Computed values

## AlBa2O6Sb in P4/mmm, #123, neutral v_O center (next to 2 Sb), 30-atom supercell, elemental reference states
GGA-PBE results
defect formation enthalpy ΔH_f: 3.18 eV

## FePS3 in C2/m, #12
GGA-PBE results
max. atomic spin moment m_s: 3.181 μ_B
experiment: ordered moment 4.52 μB (monoclinic layered, single crystal, for Fe, 2 K, single-crystal neutron diffraction)

## monoclinic O2Zr (001), film 5.2 angstroms in thickness
r²SCAN results
average nearest-neighbor distance ⟨d_NN⟩: 1.991 Å
slab thickness d between the centres of the outermost atoms: 4.482 Å
shortest interatomic distance d_min: 1.977 Å

## α-GeS, 2D form, 1L
rev-vdW-DF2 results
ionization energy: 5.14 eV
experiment: GeS (orthorhombic (GeS-type, Pnma)): ionisation energy 5.7 eV (photoemission)

## Ga3Al3As5Sb in P3m1
MACE-MPA-0 (machine-learned potential) results
bulk modulus: 67 GPa

## ordered In0.5Ga0.5N (11-20) in R3m, #160, film 6.8 angstroms in thickness
vdW-DF-cx results
remark: doubtful: it includes the strain energy of another functional's geometry
surface formation energy: 1.56 J/m^2

## IrNbSi (001) in Pnma, #62, film 3.6 angstroms in thickness
revPBE results
average DOS within approximately ±0.2 eV of the Fermi level: 1.056 states/eV per atom

## GeMg2N4Si in Pc, #7
GGA-PBEsol results
remark: doubtful: it includes the strain energy of another functional's geometry
ΔE_f: -1.00 eV/atom